First-principles data

Task: estimate the r2SCANh result for SrTiO3 (space group C2/m, #12).
Answer: volume per atom 14.1 Å^3/atom
Experimentally, SrTiO3 (Pm-3m) has a volume of 11.85 Å³/atom (diffraction).

Task: estimate the r2SCAN result for neutral V_Fe in FePd (space group P4/nmm, #129) (iron chemical potential at its upper limit).
Answer: energy of formation 1.39 eV

Q: What does r2SCAN give for Ni11Pt20Cu4Au4Zn3(100) surface (space group Cmmm, #65)?
A: The energy of adsorption of OOH (r²SCAN meta-GGA) is 4.41 eV.

Q: What does r2SCAN give for Cu3ScS3 (space group P-31m, #162)?
A: The heat of formation is -0.94 eV per atom.